When tetragonal SiS<sub>2</sub> ((001)-plane biaxial strain: -0.75%) is calculated with LDA, the volume is 20.6 Å³/atom. Measurements on unstrained SiS2 (I-42d) find a volume of 21.34 Å³/atom (diffraction).
When YNiAl (#189) is calculated with PET-OMat-S (machine-learned potential), the volume is 18.2 Å³/atom.
When HfAl (#123) is calculated with PET-MAD-S 1.6 (machine-learned potential), the volume is 18.4 Å³/atom.
We ran PBE+D3 on rhombohedral Sb<sub>2</sub>Se<sub>3</sub> and found that its volume is 27.3 Å³/atom. Experimentally, Sb2Se3 (Pnma) has a volume of 27.09 Å³/atom (diffraction).
When Ta<sub>2</sub>O<sub>4</sub>S (#12) (pressurized to 6 GPa) is calculated with PBEsol, the volume is 19.9 Å³/atom.
When In<sub>2</sub>GaSb<sub>3</sub> (#44) (uniaxial strain ∥ [010]: +0.8%) is calculated with PBEsol, the volume is 32.4 Å³/atom.
We ran PET-OMAD-S (machine-learned potential) on Lu<sub>2</sub>ScGa<sub>9</sub> (#164) and found that its volume is 17.4 Å³/atom.
We ran LDA on SrZrN<sub>2</sub> (#166) and found that its volume is 14.0 Å³/atom.
We ran PET-MAD-S 1.6 (machine-learned potential) on ordered AlP<sub>0.5</sub>Sb<sub>0.5</sub> (#160) and found that its volume is 24.8 Å³/atom.
When Ba<sub>8</sub>As<sub>4</sub>OH<sub>2</sub> (#139) (uniaxial strain ∥ [001]: +0.5%) is calculated with PBEsol, the volume is 29.8 Å³/atom.
We ran r2SCAN on SnPbGe2 (P-4m2) and found that its volume is 30.4 Å³/atom.
When Na<sub>2</sub>LaNdO<sub>4</sub> (#119) is calculated with MACE-MPA-0 (machine-learned potential), the volume is 16.2 Å³/atom.